crystal & space group & system & theory & remark & result & experiment \\
\hline
Nb$_{2}$Sn$_{3}$SSe$_{9}$ & P3m1, #156 & - & r2SCAN+rVV10 & - & lattice constant a 3.690 Å; lattice constant c 30.90 Å; density 5.855 g/cm³; mean distance to the nearest neighbour 2.651 Å; shortest distance from Nb to its first shell of neighbours 2.640 Å; longest distance from Nb to its first shell of neighbours 2.641 Å & - \\
CsLuCl2Br2 & R3m & at 1 GPa & DFT-r2SCAN & doubtful & hole mass (harmonic mean over directions) 2.283 m_e & - \\
CuFeBr$_{2}$I$_{2}$ & P1, #1 & +1% biaxial strain in the (010) plane & SCAN0 & - & net magnetic moment 0.00 μB per atom & - \\
Ir$_{7}$Ni intermetallic & Fm$\bar{3}$m, #225 & +1.5% uniaxial strain along [110] & PBEsol+DMFT & - & largest lasting moment of a d shell in the paramagnet 0.323 μB; largest instantaneous moment of a d shell 1.038 μB; mass enhancement of the quasiparticles 1.194 & - \\
PbZrO$_{3}$ (lead zirconium oxide) & P2$_{1}$/m, #11 & +2.4% uniaxial strain along [010], other dimensions held & DFT-r2SCAN & - & energy relative to the unstrained cell 4.067 meV/atom; uniaxial stress, positive in tension 4.139 GPa & - \\
La$_{6}$Co$_{2}$Pd intermetallic & P$\bar{3}$1m, #162 & - & DFT-r2SCAN & - & volume 33.1 Å³ per atom & - \\
CrFe5In2 & I4/mmm & - & DFT-PBEsol & - & net magnetic moment 1.26 μB per atom & - \\
FeSnPb intermetallic & Ima2, #46 & spins alternating (001) planes & DFT-HSE06 & - & density of states within about 0.4 eV of the Fermi level 0.346 states/eV per atom; largest spin moment on one atom 3.090 μB; energy relative to the ferromagnetic start 5.35 meV per Fe atom & - \\
LiSc$_{2}$RuO$_{6}$ (lithium scandium ruthenium oxide) & C2/m, #12 & - & DFT-r2SCAN & - & net magnetic moment 0.30 μB per atom & - \\
Ti$_{2}$SnPtS$_{8}$ (titanium tin platinum sulfide) & P3m1, #156 & -0.8% biaxial strain in the (0001) plane & GW (G0W0 from HSE06) & - & computed smallest direct gap 1.514 eV & - \\
Sr$_{4}$MgZn$_{3}$ intermetallic & I4/mmm, #139 & - & r2SCAN-L & doubtful: it includes the strain energy of another functional's geometry & energy relative to the P4/mmm order -7.270 meV/atom & - \\
In$_{2}$Ga$_{3}$As$_{2}$Sb$_{3}$ & R3m, #160 & +1.6% biaxial strain in the (0001) plane & DFT-r2SCAN & - & lattice constant a 4.400 Å; lattice constant c 52.80 Å; density 5.367 g/cm³; mean distance to the nearest neighbour 2.624 Å; shortest distance from In to its first shell of neighbours 2.655 Å; longest distance from In to its first shell of neighbours 2.825 Å & - \\
ScPt$_{2}$Zn intermetallic & Fm$\bar{3}$m, #225 & - & PET-MAD-S 1.6 (machine-learned potential) & without LO-TO splitting & highest zone-center phonon frequency 243 cm⁻¹ & - \\
TiAlN$_{2}$ (titanium aluminum nitride) & R$\bar{3}$m, #166 & - & DFT-PBEsol & - & formation energy -1.56 eV per atom & - \\
MgHg2ZnTe4 & P-4m2 & -1% uniaxial strain along [001] & DFT-HSE06 & - & computed smallest direct gap 1.146 eV; hole mass (harmonic mean over directions) 0.192 m_e; energy relative to the unstrained cell 0.291 meV/atom; uniaxial stress, positive in tension -0.277 GPa & - \\
Mn$_{2}$Ga$_{5}$ intermetallic & P4/mbm, #127 & +3.6% biaxial strain in the (110) plane & DFT-HSE06 & - & density of states within about 0.4 eV of the Fermi level 0.332 states/eV per atom; spin polarisation near the Fermi level -9.90 %; largest spin moment on one atom 3.805 μB & unstrained Mn2Ga5 (P4/mbm): ordered moment = 1.777 μB (for Mn, neutron diffraction) \\
Fe$_{5}$NiSi$_{2}$ (iron nickel silicide) & P$\bar{4}$m2, #115 & - & AM05 & - & formation energy -0.40 eV per atom & - \\
SiS$_{2}$ & P4$_{2}$/nmc, #137 & on the lattice of GeS2 & MACE-MPA-0+D3(BJ) (machine-learned potential) & - & elastic constant C33 11.07 GPa; Poisson's ratio (Hill average) 0.188 & - \\
AgCu$_{3}$ intermetallic & Pmmn, #59 & - & SCAN & - & computed band gap 0.00 eV & - \\
TlCuTiSe$_{3}$ (thallium copper titanium selenide) & P2$_{1}$/m, #11 & - & DFT-PBEsol & - & formation energy -0.73 eV per atom & - \\
Ge$_{10}$SiC & Cm, #8 & at 4 GPa & PET-OMAD-S (machine-learned potential) & - & volume 19.5 Å³ per atom & - \\
Ti$_{4}$CoCu$_{8}$Al$_{3}$ intermetallic & P4/mmm, #123 & at 12 GPa & EAM (force field) & - & volume 12.8 Å³ per atom & - \\
hexagonal WO$_{3}$ & P6/mmm, #191 & +3.38% shear strain between [1-100] and [0001] & GLLB-SC & - & computed smallest direct gap 2.854 eV & unstrained WO3 (P21/c): smallest direct gap = 3.5 eV (direct optical gap, photoelectrochemical) \\
Cr$_{3}$GaHfSe$_{8}$ (chromium gallium hafnium selenide) & R3m, #160 & spins 120° order & DFT-PBEsol & - & largest spin moment on one atom 2.721 μB; energy relative to the parallel start 28.05 meV per Cr atom & - \\
Zr$_{2}$NbSb (zirconium niobium antimonide) & Ama2, #40 & - & DFT (LDA) & - & computed band gap 0.00 eV & - \\
Mn$_{3}$Rh intermetallic & P$\bar{4}$m2, #115 & - & DFT-r2SCAN & - & net magnetic moment 0.00 μB per atom & - \\
Ca3TiN3 & Cmcm & - & DFT-r2SCAN & - & density of states within about 0.4 eV of the Fermi level 0.200 states/eV per atom & - \\
UTl3 & Pm-3m & - & DFT-r2SCAN & - & volume 26.9 Å³ per atom & volume = 25.54 Å³/atom (diffraction) \\
β-PbO & Pbcm, #57 & at 4 GPa & v2-sregTM & - & hole mass (harmonic mean over directions) 1.685 m_e & - \\
Ge$_{2}$HfCl$_{7}$F & Cm, #8 & - & r2SCAN+rVV10 & - & hole mass (harmonic mean over directions) 2.616 m_e & - \\
Sn$_{2}$As$_{2}$Se$_{5}$ & P$\bar{3}$m1, #164 & +3% shear strain between [1-100] and [0001] & r2SCAN+rVV10 & - & computed smallest direct gap 0.395 eV & - \\
NaMoTl$_{2}$F$_{6}$ (sodium molybdenum thallium fluoride) & Fm$\bar{3}$m, #225 & - & DFT-HSE06 & - & net magnetic moment 0.30 μB per atom & - \\